Calculated properties

crystal, space group, system, method, remark, result, expt.
Pt3La3Ge, "P-1, triclinic", "neutral vacancy on the Ge sublattice (VGe), 28-atom cell", r2SCAN, -, density of states within about 0.4 eV of the Fermi level 0.690 states/eV per atom, -
Ir3S8, "R-3, rhombohedral", "Se on the S site (SeS) (4-fold site), 1 in 24", rVV10, -, density of states within about 0.4 eV of the Fermi level 0.274 states/eV per atom, -
ZnScY2, "P4mm, tetragonal", "(110) surface plane, 7.3 Å film", PBEsol, -, work function 3.17 eV, -
Ag4La3Ba, "P4/mmm, tetragonal", "Mg on the Ag site (MgAg), 1 in 16", r2SCAN, -, density of states within about 0.4 eV of the Fermi level 0.892 states/eV per atom, -
Ga3PdPt4Sr2, "P-4m2, tetragonal", -, HSE06, -, density of states within about 0.4 eV of the Fermi level 0.339 states/eV per atom, -
InZnAg5, "P4/mmm, tetragonal", "neutral interstitial In (In_i), 28-atom cell, from the pure elements", MACE-MPA-0 (machine-learned potential), doubtful: a label or description may not fit the structure that was computed, formation energy -0.45 eV, -
zinc-blende CdTe, F-43m, "Nb substituting for Cd, 25% Nb", M06-SX, "doubtful: the moment doesn't fit the electron count, so bands are partly filled on this k-mesh", theoretical widest gap near the Fermi level 0.617 eV; theoretical gap between filled and empty levels 0.000 eV; net spin moment of the cell 2.75 μB; largest spin moment on one atom 1.959 μB, "undoped CdTe (sphalerite, F-43m): band gap 1.5 eV (at Γ)"
TcCaSr2O6, "I4/m, tetragonal", -, r2SCAN, -, density of states within about 0.4 eV of the Fermi level 0.538 states/eV per atom, -
GaMg2Ba2, "C2/c, monoclinic", "(010) surface plane, 11.1 Å film", PBEsol, -, density of states within about 0.2 eV of the Fermi level 0.855 states/eV per atom, -
TaP, "I41md, tetragonal", -, r2SCAN, -, lattice constant a 3.322 Å; lattice constant c 11.42 Å, "a = 3.318, c = 11.339 Å (295 K, powder X-ray diffraction)"
Hf2Pt9Ga, P4/mmm, "neutral Hf vacancy, 24-atom cell", r2SCAN, -, density of states within about 0.4 eV of the Fermi level 0.624 states/eV per atom, -
Sr2GeO4, "Ama2, orthorhombic", "La on the Sr site (LaSr) (15-fold site), 1 in 8", HSE06, -, lattice constant a 7.919 Å; lattice constant b 9.331 Å; lattice constant c 5.912 Å; mean distance from the doped site to its nearest neighbour 2.271 Å; change in volume per atom 0.029 %, -
IrNa2O4, "C2/m, monoclinic", "(001) surface plane, 5.2 Å film", PBEsol, -, magnetic moment 0.14 μB per atom, -
Sr2CdO3, P-3m1, "(11-20) surface, 10.6 Å film", r2SCAN, -, surface energy 1.18 J/m², -
pyrochlore Pt2Bi2O7, -, "As on the Bi site (AsBi), 1 in 8", WC, -, theoretical widest gap near the Fermi level 0.566 eV; theoretical gap between filled and empty levels 0.566 eV, -
D022 HfGa3, I4/mmm, "Sn substituting for Ga (site 2 of 2), 1 in 27", TM, -, density of states within about 0.4 eV of the Fermi level 0.260 states/eV per atom, -
YbMgGe, Pnma, "(100) surface, 14.4 Å film", PBEsol, -, theoretical band gap 0.00 eV, -
AlInZr2, "I-4m2, tetragonal", -, PBEsol, -, elastic constant C13 49.35 GPa; elastic constant C33 182.5 GPa; elastic constant C44 42.22 GPa; Poisson's ratio (Hill average) 0.327, -
TiCoAl4, Amm2, "neutral Ti vacancy, 36-atom cell", HSE06, -, density of states within about 0.4 eV of the Fermi level 0.368 states/eV per atom, -
Bi2Sb2S3Te3, -, "neutral vacancy on the S sublattice (VS) (next to 1 Bi and 2 Sb) in a sheet, 20-atom cell, from the pure elements", LAK, doubtful: it includes the strain energy of another functional's geometry, formation energy 1.20 eV, -
MgY3Ag4, P4/mmm, -, r2SCAN, -, density of states within about 0.4 eV of the Fermi level 0.678 states/eV per atom, -
Nb2GeO6, "Cc, monoclinic", "Ta on the Nb site (TaNb) (site 2 of 2), 1 in 8", r2SCAN, doubtful: the cell isn't fully relaxed, theoretical widest gap near the Fermi level 2.132 eV; theoretical gap between filled and empty levels 2.132 eV, -
BiLaNa2Te4, "P2/m, monoclinic", "neutral interstitial Bi (Bi_i), 32-atom cell, from the pure elements", r2SCAN+D4, -, formation energy 2.41 eV, -
Ba3NbFe2O9, P-3m1, -, HSE12s, -, largest spin moment on one atom 4.164 μB, -